When zinc blende GaN doped with 8.33% Er on the cation sites (relaxed lattice parameters and positions (zero stress), one Ga₄₄Er₄N₄₈ SQS, no configurational averaging) is calculated with r²SCAN+rVV10 (remark: not checked against measurements), the a is 4.547 angstrom.

We ran r2SCAN on polar orthorhombic (Pca21) Hf₀.₅Zr₀.₅O₂ with La on 12.5% of the cation sites and compensating vacancies on 3.12% of the O sites ((111) film, 0% biaxial strain, one Hf₁₄Zr₁₄La₄O₆₂ SQS) (remark: not checked against measurements) and found that its a is 5.295 angstrom, its b-axis length is 5.140 angstrom and its lattice parameter c is 5.182 angstrom.

We ran PBEsol on polar orthorhombic (Pca21) HfO₂ with Sn on 6.25% of the cation sites ((001) film, -2% biaxial strain, one Hf₃₀Sn₂O₆₄ SQS) (remark: not checked against measurements) and found that its a is 5.129 angstrom, its b-axis length is 4.917 angstrom and its lattice parameter c is 5.113 angstrom.

We ran PBEsol on the perovskite phase of TbScO₃ (Pnma phase, no external stress, a ≤ b ≤ c in pseudocubic notation) and found that its lattice constant a is 3.927 angstrom, its cell length b is 3.927 angstrom, its c is 3.936 angstrom and its V/f.u. is 60.62 Å^3.

When zinc blende Al₀.₈₃Sc₀.₁₇N doped with 8.33% Gd on the cation sites (relaxed lattice parameters and positions (zero stress), one Al₃₆Sc₈Gd₄N₄₈ SQS, no configurational averaging) is calculated with r²SCAN+rVV10 (remark: not checked against measurements), the a is 4.525 angstrom.

We ran r²SCAN+rVV10 on the 180° domain wall on (10-10) in wurtzite Al0.833Mg0.083Hf0.083N (the zigzag inversion boundary IDB*, one random arrangement of 216 sites) and found that its monodomain lattice parameter a is 3.170 angstrom and its monodomain lattice parameter c is 5.002 angstrom.

We ran r²SCAN+rVV10 on AlN, layered hexagonal, buckling suppressed by constraint, cation-site dopants Mg (25%) and Ta (12.5%) (Al₃₀Mg₁₂Ta₆N₄₈ SQS supercell, one configuration, coherent with wurtzite (0001) at +2% biaxial strain) (remark: not checked against measurements) and found that its a is 3.282 angstrom and its lattice parameter c is 4.371 angstrom.

When wurtzite AlN with Sc on 8.33% of the cation sites ((0001) film at -1% biaxial strain, one quasi-random Al44Sc4N48 cell) is calculated with r²SCAN+rVV10 (remark: not checked against measurements), the a is 3.110 angstrom and the lattice parameter c is 5.022 angstrom.

We ran LDA on layered hexagonal GaN (constrained planar) with 50% of the cations replaced by Sc in complete columns along the c axis (supercell of Ga₂₄Sc₂₄N₄₈, σij = 0 for all components) and found that its a is 3.488 angstrom and its lattice parameter c is 4.451 angstrom.

We ran PBEsol on o-ZrO₂ (Pca2₁, polar) ((101)-oriented film, +1% biaxial strain) (remark: not checked against measurements) and found that its a is 5.259 angstrom, its b-axis length is 5.101 angstrom and its lattice parameter c is 5.074 angstrom.

We ran r²SCAN+rVV10 on planar-constrained hexagonal h-AlN doped with Ge on 18.8% of cation sites and charge-balanced by 6.25% cation vacancies (relaxed lattice parameters and positions (zero stress), one Al₃₆Ge₉N₄₈ SQS, no configurational averaging) (remark: not checked against measurements) and found that its a is 3.278 angstrom and its lattice parameter c is 4.230 angstrom.

When anatase TiO2 with 2 Mg for Ti and 4 Ta for Ti in 12 formula units (lowest arrangement found, stress-free, space group P-1, the ideal anatase cell's axes a ≤ b) is calculated with LDA (remark: not checked against measurements), the lattice constant a is 3.791 angstrom, the cell length b is 3.792 angstrom, the c is 9.749 angstrom, the V/f.u. is 35.03 Å^3 and the maximum deviation of the cell angles from 90° is 0.1 deg.

When anatase TiO2 with 2 Zr for Ti in 8 formula units (one quasi-random cell, stress-free, space group P-1, the ideal anatase cell's axes a ≤ b) is calculated with r²SCAN+rVV10 (remark: not checked against measurements), the lattice constant a is 3.829 angstrom, the cell length b is 3.831 angstrom, the c is 9.861 angstrom, the V/f.u. is 36.16 Å^3 and the maximum deviation of the cell angles from 90° is 0.2 deg.

When wurtzite Al₀.₆₇Sc₀.₃₃N in which Ti replaces 4.17% of the cations and C replaces 4.17% of the anions (relaxed lattice parameters and positions (zero stress), one Al₃₀Sc₁₆Ti₂C₂N₄₆ SQS, no configurational averaging) is calculated with r2SCAN (remark: not checked against measurements), the a is 3.286 angstrom and the lattice parameter c is 4.986 angstrom.

When Hf₀.₅Zr₀.₅O₂ (polar orthorhombic, Pca2_1) co-doped with La on 3.12% and Gd on 3.12% of cation sites, with charge-compensating vacancies on 1.56% of the O sublattice (relaxed lattice parameters and positions (zero stress), one Hf₁₅Zr₁₅LaGdO₆₃ SQS, no configurational averaging) is calculated with r²SCAN+rVV10 (remark: not checked against measurements), the a is 5.272 angstrom, the b-axis length is 5.058 angstrom and the lattice parameter c is 5.098 angstrom.

When Ga₃Re (space group P4₂/mnm) is calculated with r2SCAN, the lattice constant a is 6.468 angstrom and the c is 7.036 angstrom.

When wurtzite-type AlN substituted with beryllium on 6.25% of the cation sites and compensating nitrogen vacancies on 2.08% of the nitrogen sites (relaxed lattice parameters and positions (zero stress), one Al₄₅Be₃N₄₇ SQS, no configurational averaging) is calculated with r2SCAN (remark: not checked against measurements), the a is 3.104 angstrom and the lattice parameter c is 4.957 angstrom.

We ran PBEsol on RuAl (ruthenium monoaluminide) (space group Pm-3m) (P = 8 GPa, hydrostatic and constant) and found that its lattice constant a is 2.944 angstrom. Experiment gives RuAl (Pm-3m) at ambient pressure a = 2.992 Å (quoted from Fleischer et al.).

We ran r2SCAN on layered hexagonal AlN (layers constrained to be planar) co-doped with 8.33% Zn on the cation sublattice and 8.33% O on the anion sublattice (relaxed lattice parameters and positions (zero stress), one Al₄₄Zn₄N₄₄O₄ SQS, no configurational averaging) (remark: not checked against measurements) and found that its a is 3.300 angstrom and its lattice parameter c is 4.184 angstrom.

We ran r2SCAN on Ni₃SrGe₂ (space group P6₃/mmc) and found that its lattice constant a is 4.0154 angstrom and its c is 14.2487 angstrom.

When the perovskite phase of LaScO₃ ((111) layer biaxially strained by +2%, P21/c space group, pseudocubic axes a, b, c sorted from shortest to longest) is calculated with LDA (remark: not checked against measurements), the lattice constant a is 4.013 angstrom, the cell length b is 4.013 angstrom, the c is 4.037 angstrom, the V/f.u. is 64.95 Å^3, the mean interoctahedral B–X–B bond angle is 148.1 deg and the maximum deviation of the cell angles from 90° is 1.7 deg.

When Au₂Nb (space group P6/mmm) is calculated with RPBE (remark: the lattice has imaginary phonons at 295 K in one or more functionals), the lattice constant a is 4.721 angstrom and the c is 2.782 angstrom. As measured, it has a = 4.63, c = 2.73 Å (diffraction).

We ran PBEsol on wurtzite AlN alloyed with Mg and Ta at 33.3% and 16.7% of the cation sites, respectively (relaxed lattice parameters and positions (zero stress), one Al₂₄Mg₁₆Ta₈N₄₈ SQS, no configurational averaging) (remark: not checked against measurements) and found that its a is 3.292 angstrom and its lattice parameter c is 4.968 angstrom.

We ran r2SCAN on wurtzite GaN in which Be replaces 8.33% of the cations and O replaces 8.33% of the anions (relaxed lattice parameters and positions (zero stress), one Ga₄₄Be₄N₄₄O₄ SQS, no configurational averaging) (remark: not checked against measurements) and found that its a is 3.161 angstrom and its lattice parameter c is 5.131 angstrom.

When orthorhombic dinickel silicide is calculated with RPBE, the lattice constant a is 5.068 angstrom, the b-axis length is 3.7582 angstrom and the c is 7.125 angstrom. In experiments on it, a = 4.99, b = 3.72, c = 7.06 Å (diffraction, on the paper's own axes).

We ran LDA on wurtzite AlN alloyed with Zn and Ti at 8.33% and 8.33% of the cation sites, respectively ((0001) film, -3% biaxial strain, one Al₄₀Zn₄Ti₄N₄₈ SQS) (remark: not checked against measurements) and found that its a is 3.026 angstrom and its lattice parameter c is 5.059 angstrom.

We ran PBEsol on polar orthorhombic (Pca21) Hf₀.₅Zr₀.₅O₂ with Al on 6.25% of the cation sites and compensating vacancies on 1.56% of the O sites ((001) film, -3% biaxial strain, one Hf₁₅Zr₁₅Al₂O₆₃ SQS) (remark: not checked against measurements) and found that its a is 5.073 angstrom, its b-axis length is 4.864 angstrom and its lattice parameter c is 5.144 angstrom.

When wurtzite Al₀.₆₇Sc₀.₃₃N alloyed with Ga at 33.3% of the cation sites (relaxed lattice parameters and positions (zero stress), one Sc₁₆Al₁₆Ga₁₆N₄₈ SQS, no configurational averaging) is calculated with HSE06 (remark: not checked against measurements), the a is 3.280 angstrom and the lattice parameter c is 5.110 angstrom.

When wz-Zn₀.₆₇Mg₀.₃₃O with Ti and compensating vacancies on 2.08% and 2.08% of the cation lattice sites, respectively (relaxed lattice parameters and positions (zero stress), one Zn₃₀Mg₁₆TiO₄₈ SQS, no configurational averaging) is calculated with LDA (remark: not checked against measurements), the a is 3.216 angstrom and the lattice parameter c is 5.099 angstrom.

We ran LDA on polar orthorhombic (Pca21) Hf0.5Zr0.5O2 with Y on 3.12% of the cation sites, Sc on 3.12% of the cation sites and compensating vacancies on 1.56% of the O sites (stress-free, one quasi-random Hf15Zr15YScO63 cell) (remark: not checked against measurements) and found that its a is 5.197 angstrom, its b-axis length is 5.007 angstrom and its lattice parameter c is 5.035 angstrom.

When rutile TiO2 with 1 Pb for Ti and 1 O vacancy in 8 formula units (lowest arrangement found, stress-free, space group Cm, the ideal rutile cell's axes a ≤ b) is calculated with LDA (remark: not checked against measurements; the rutile cell is partly reconstructed), the lattice constant a is 4.624 angstrom, the cell length b is 4.624 angstrom, the c is 2.945 angstrom, the V/f.u. is 31.45 Å^3 and the maximum deviation of the cell angles from 90° is 2.5 deg.

When polar orthorhombic (Pca21) ZrO₂ with Cr on 12.5% of the cation sites and compensating vacancies on 3.12% of the O sites (relaxed lattice parameters and positions (zero stress), one Zr₂₈Cr₄O₆₂ SQS, no configurational averaging) is calculated with HSE06 (remark: not checked against measurements), the a is 5.237 angstrom, the b-axis length is 5.028 angstrom and the lattice parameter c is 5.077 angstrom.